Benchmark for CH7CuN9 (C2/c)

Volume. Experiment gives 9.27 Å³/atom (293 K, diffraction). Calculations give 8.89 Å³/atom with r2SCAN+rVV10.